According to LAK, fluorite-type tin dioxide (Fm-3m) has a mean atomic volume of 11.1 Å^3/atom. In experiments on SnO2 (P42/mnm), the volume is 11.97 Å³/atom (diffraction).
According to MACE-MPA-0 (machine-learned potential), In (R-3m) has a lowest q = 0 optical phonon frequency ν_opt (minus sign if imaginary) of 15.27 cm-1.
According to DFT-PBE, BaCa2F6 (P-3m1) (P3m1 order with 33% unlike pairs) (remark: doubtful: it includes the strain energy of another functional's geometry) has a formation energy per atom of -3.83 eV per atom.
According to MACE-MPA-0 (machine-learned potential), monoclinic In5GaAs6 (Cm) has a bulk modulus B of 53 GPa.
According to DFT-PBE, a 2D form of ScBiSb2Se2Te4 (-1.5% uniaxial strain along a shortest lattice vector) (remark: doubtful) has an electron affinity (EA) of 4.50 eV.
At the DFT-PBE level, monoclinic CoNiSi2 (P2_1) (+3% uniaxial strain along [001], other dimensions held) shows a mean NN distance of 2.355 Å, a shortest center-to-vertex distance in the Ni coordination polyhedron of 2.372 Å and a maximum first-shell bond length around nickel of 2.831 Å.
At the DFT-PBEsol level, tetragonal BaSrF4 (P4/mmm) shows a formation energy per atom of -3.90 eV per atom.
At the DFT-PBEsol level, Al3N2As (P3m1) shows a density of states within about 0.2 eV of the Fermi energy of 0.205 states/eV per atom, an arithmetic mean of the Voigt and Reuss shear moduli of 42.41 GPa, a Hill-averaged Young's modulus of 114.2 GPa, an elastic constant C11 of 191.8 GPa, an elastic constant C12 of 61.01 GPa and an elastic constant C13 of 93.83 GPa.
At the SevenNet-0 (machine-learned potential) level, cubic In2Os2O7 (Fd-3m) shows a bulk modulus B of 178 GPa.
At the PBE+D3(BJ) level, trigonal AgAuBr2 (P3m1) shows an a-axis length of 4.212 Å, a c-axis lattice parameter of 13.75 Å, a D_calc of 7.307 g/cc, a mean NN distance of 2.755 Å, a shortest center-to-vertex distance in the Au coordination polyhedron of 2.795 Å and a maximum first-shell bond length around gold of 2.821 Å.
According to SCAN, tetragonal Sc2AgCuCl8 (P-4) has a calculated minimum direct energy gap of 2.581 eV.
At the DFT-PBE level, MgIr2O4 (Fd-3m) shows a bulk modulus B of 173 GPa.